Simulation summary

tetragonal Fe2WCSn in P4/mmm, no. 123 by BLYP => net magnetic moment 0.71 μB per atom
tetragonal NiCo5MoTa in P4/mmm, no. 123 by DFT (PBEsol) => net magnetic moment 0.10 μB per atom
L10 PdFe by DFT-LDA => net magnetic moment 1.59 μB per atom [experiment: PdFe (alloy, Fm-3m): saturation moment per atom 1.685 μB (magnetic induction)]
cubic Zn6CuMn in Fm-3m, no. 225 by DFT (r2SCAN) (remark: not the ground state) => net magnetic moment 0.38 μB per atom
tetragonal Nb2FeLaO7Cl in P4/mmm, no. 123 by DFT (PBEsol) => net magnetic moment 0.35 μB per atom
MnGaSn in I4/mmm, spins alternating (100) planes by DFT (r2SCAN) => net magnetic moment 0.00 μB per atom
tetragonal FeHg in P4/mmm, no. 123 by WC (remark: not the ground state) => net magnetic moment 0.00 μB per atom
tetragonal NiVBaAs2 in I-4m2, no. 119, magnetic moments in a 120° spiral by DFT (PBEsol) => net magnetic moment 0.00 μB per atom
FeCu7 in Fm-3m by DFT (r2SCAN) (remark: not the ground state) => net magnetic moment 0.37 μB per atom
tetragonal In3Lu2Ce in P4/mmm, no. 123 by PBEsol+U => net magnetic moment 0.19 μB per atom
VMn8 in I4/mmm by DFT (PBEsol) => net magnetic moment 0.58 μB per atom
tetragonal Pb4Fe in P4/mcc, no. 124, at the lattice parameters of FeSn4 by DFT (r2SCAN) => net magnetic moment 0.42 μB per atom
tetragonal FeCuLuBaO5 in P4mm, no. 99, ε_[110] = +1.5%, uniaxial by r2SCAN+rVV10 (remark: not the ground state) => net magnetic moment 0.54 μB per atom
GdCdAsO in P4/nmm, -0.8% biaxial strain in the (001) plane by r2SCANh => net magnetic moment 1.75 μB per atom
CoIn4Cu5 in P3m1 by DFT (PBEsol) => net magnetic moment 0.13 μB per atom
V2Al in I4/mcm by hybrid DFT (HSE06) => net magnetic moment 0.36 μB per atom